First-principles data

In3NAs2 [P3m1] (at 4 GPa) was studied in r²SCAN, where its lattice parameter a equals 3.975 Å, its c-axis length equals 19.89 Å, its theoretical density equals 6.203 g/cm3, its nearest-neighbor distance averaged over all atoms equals 2.373 Å, its shortest In nearest-neighbour distance equals 2.143 Å and its maximum first-shell In–neighbour separation r_max equals 2.600 Å.
Within GGA-PBEsol, RhCo6Pt [P4/mmm, No. 123] is found to have a lattice parameter a of 3.600 Å, a c-axis length of 7.183 Å, a theoretical density of 11.62 g/cm3, a nearest-neighbor distance averaged over all atoms of 2.534 Å, a shortest Rh nearest-neighbour distance of 2.530 Å and a maximum first-shell Rh–neighbour separation r_max of 2.546 Å.
Measurements on unstrained TiCo (A2, Pm-3m) find a = 2.99 Å (probably ordered as B2 type). Within GGA-PBEsol, TiCo [Pm-3m, No. 221] (ε_[111] = -2.4%, uniaxial) is found to have a lattice parameter a of 2.929 Å, a theoretical density of 7.065 g/cm3, a nearest-neighbor distance averaged over all atoms of 2.481 Å, a shortest Ti nearest-neighbour distance of 2.481 Å, a maximum first-shell Ti–neighbour separation r_max of 2.554 Å and a mean transverse strain ε_trans of 0.831 %.
Experiment gives C6Al2Cl10N2S4 (P-1) a = 7.202, b = 7.229, c = 11.284 Å (293 K, X-ray diffraction, on the paper's own axes). C6Al2Cl10N2S4 [P-1, No. 2] was studied in r2SCAN+D3(BJ), where its lattice parameter a equals 6.998 Å, its lattice constant b equals 7.171 Å, its c-axis length equals 11.40 Å, its theoretical density equals 2.017 g/cm3 and its nearest-neighbor distance averaged over all atoms equals 1.762 Å.
Within GGA-PBEsol, V2Al5Fe [Cmmm, No. 65] (pressure: 10 GPa) is found to have a lattice parameter a of 5.197 Å, a lattice constant b of 7.825 Å, a c-axis length of 5.200 Å, a theoretical density of 4.595 g/cm3, a nearest-neighbor distance averaged over all atoms of 2.572 Å and a shortest Al nearest-neighbour distance of 2.545 Å.
AgCuHgGeSe4 [Ama2, No. 40] was studied in r²SCAN, where its lattice parameter a equals 8.646 Å, its lattice constant b equals 8.260 Å, its c-axis length equals 11.27 Å, its theoretical density equals 6.278 g/cm3, its nearest-neighbor distance averaged over all atoms equals 2.444 Å and its shortest Hg nearest-neighbour distance equals 2.572 Å.
Experiment gives USb2 (tetragonal, P4/nmm) a density of 10.04 g/cm³. Within GGA-PBEsol, USb2 (uranium diantimonide) [Pnma, No. 62] is found to have a lattice parameter a of 7.419 Å, a lattice constant b of 4.164 Å, a c-axis length of 10.10 Å, a theoretical density of 10.25 g/cm3, a nearest-neighbor distance averaged over all atoms of 3.040 Å and a smallest separation between any uranium atom and another atom of 3.079 Å.
When CsReO4 (orthorhombic H0_4, Pnma) at ambient pressure is measured, the density is 4.99 g/cm³. Within GGA-PBEsol, alpha-caesium perrhenate [I4_1/amd, No. 141] (pressure: 4 GPa) is found to have a lattice parameter a of 5.556 Å, a c-axis length of 14.23 Å, a theoretical density of 5.795 g/cm3, a shortest Cs nearest-neighbour distance of 2.912 Å, a maximum first-shell Cs–neighbour separation r_max of 2.912 Å and a volumetric strain of -13.52 %.
Experiment gives unstrained Sr (γ, bcc, Im-3m) a density of 2.52 g/cm³ (high-temperature phase, actual measurement temperature unclear). Experiment gives unstrained Sr (γ, cI2, Im-3m) a = 4.85 Å. Within r²SCAN, body-centered cubic strontium (+0.75% biaxial strain parallel to (111)) is found to have a lattice parameter a of 4.833 Å, a theoretical density of 2.578 g/cm3, a nearest-neighbor distance averaged over all atoms of 4.160 Å, a shortest Sr nearest-neighbour distance of 4.160 Å, a maximum first-shell Sr–neighbour separation r_max of 4.194 Å and an out-of-plane strain normal to (111) of -0.177 %.
Within r2SCAN+D3(BJ), Ge3SSe3Te2 [P3m1, No. 156] (-2.4% biaxial strain parallel to (0001)) is found to have a lattice parameter a of 3.524 Å, a c-axis length of 19.34 Å, a theoretical density of 5.924 g/cm3, a nearest-neighbor distance averaged over all atoms of 2.576 Å, a shortest Ge nearest-neighbour distance of 2.451 Å and a maximum first-shell Ge–neighbour separation r_max of 2.531 Å.
Experiment gives Al4SiC4 (hexagonal, P63mc) at ambient pressure a density of 3.03 g/cm³. Experiment gives Al4SiC4 (8H, P63mc) at ambient pressure a = 3.277, c = 21.676 Å (X-ray diffraction). Within HSE, α-Al4SiC4 (pressure: 3 GPa) is found to have a lattice parameter a of 3.252 Å, a c-axis length of 21.55 Å, a theoretical density of 3.096 g/cm3, a nearest-neighbor distance averaged over all atoms of 1.925 Å, a shortest Al nearest-neighbour distance of 1.897 Å and a maximum first-shell Al–neighbour separation r_max of 2.131 Å.
Ru3Co2Rh3 [Pmm2, No. 25] was studied in GGA-PBEsol, where its lattice parameter a equals 2.659 Å, its lattice constant b equals 4.181 Å, its c-axis length equals 9.134 Å, its theoretical density equals 11.94 g/cm3, its nearest-neighbor distance averaged over all atoms equals 2.578 Å and its shortest Ru nearest-neighbour distance equals 2.555 Å.